Simulation summary

nickel in Fm-3m, cubic by PBEsol (remark: doubtful) -> incompressibility 225 GPa [experiment: bulk modulus = 176 GPa (fcc, commercial purity)]
ScBi2FeO6 in R3, rhombohedral by PET-OMat-S (machine-learned potential) -> incompressibility 103 GPa
YLiOS in P3m1, trigonal by PBE -> incompressibility 82 GPa
ZrTaCl6 in Fm-3m, cubic by SevenNet-0 (machine-learned potential) -> incompressibility 34 GPa
CoNi3 in R-3m by MEAM (force field) -> incompressibility 204 GPa
WAs in I4_1md, tetragonal by PBEsol -> incompressibility 222 GPa
MnCoB2 in P2_1/m, monoclinic by SevenNet-l3i5 (machine-learned potential) -> incompressibility 265 GPa
body-centered cubic tungsten by PET-OMat-S (machine-learned potential) -> incompressibility 293 GPa [experiment: bulk modulus = 311 GPa (293 K)]
ordered Hg2SnS2Te0.5Se0.5 in Amm2, orthorhombic by PET-OMAD-S (machine-learned potential) -> incompressibility 58 GPa
alpha-GeTe in R3m by rVV10 -> incompressibility 33 GPa [experiment: bulk modulus = 49.9 GPa]
SrAl2HfO6 in P4/mmm by PBE -> incompressibility 194 GPa
Ta4Co7Cu in C2/m, monoclinic by MACE-MPA-0 (machine-learned potential) -> incompressibility 231 GPa
Ge3Sn in P-4m2 by GFN1-xTB (tight binding) -> incompressibility 67 GPa
WZr7N8 in P-3m1, trigonal by PET-OMat-S (machine-learned potential) -> incompressibility 236 GPa
HfMoO4F2 in Pmmm, orthorhombic by PET-OMAD-S (machine-learned potential) -> incompressibility 150 GPa
Ni4GeSi3 in R3 by SevenNet-0 (machine-learned potential) -> incompressibility 173 GPa
Ti7Nb2 in P-6m2, hexagonal by PET-OMat-S (machine-learned potential) -> incompressibility 118 GPa
HfNiSi2 in P4/mmm by PET-OMat-S (machine-learned potential) -> incompressibility 134 GPa
BVO in Cmmm, orthorhombic by PET-MAD-S 1.6 (machine-learned potential) -> incompressibility 156 GPa [experiment: BiVO4 (C2/c): bulk modulus = 150 GPa]
PbCaO2 in P-6m2, hexagonal by MACE-MPA-0 (machine-learned potential) -> incompressibility 96 GPa
YInAlN3 in P-3m1, trigonal, P-3m1 site ordering, fraction of unlike pairs = 33% by PET-OMAD-S (machine-learned potential) -> incompressibility 184 GPa
GaAl2P2As in Imm2, orthorhombic by PET-OMat-S (machine-learned potential) -> incompressibility 74 GPa
CuCoSeTe in R3m, rhombohedral by PET-OMat-S (machine-learned potential) -> incompressibility 83 GPa
Cs2RbInF6 in Fm-3m, cubic by PBEsol -> incompressibility 33 GPa
ordered Hf0.5Zr0.5NbO4 in P2/m, monoclinic by MACE-MPA-0 (machine-learned potential) -> incompressibility 267 GPa
Cd2ZnS3 in Imm2, orthorhombic by LDA -> incompressibility 71 GPa
Au4OS in P-43m, cubic by PBEsol -> incompressibility 101 GPa
ordered CuIn0.5Ga0.5O2 in P-3m1, trigonal by PBE -> incompressibility 126 GPa
Cs2HgSe in Pm-3m, cubic by MACE-MPA-0 (machine-learned potential) -> incompressibility 7 GPa
CdBeZn2Se2Te2 in Cmm2, orthorhombic by SevenNet-0+D3(BJ) (machine-learned potential) -> incompressibility 56 GPa
Ruddlesden-Popper Sr2SnO4 in I4/mmm, at 4 GPa by PBE -> incompressibility 129 GPa [experiment: Sr2SnO4 (I4/mmm) at ambient pressure: bulk modulus = 122 GPa (powder, synchrotron XRD in a diamond anvil cell)]
ordered MgSn0.5Si0.5N2 in I-4, tetragonal by PET-OMAD-S+D3(BJ) (machine-learned potential) -> incompressibility 154 GPa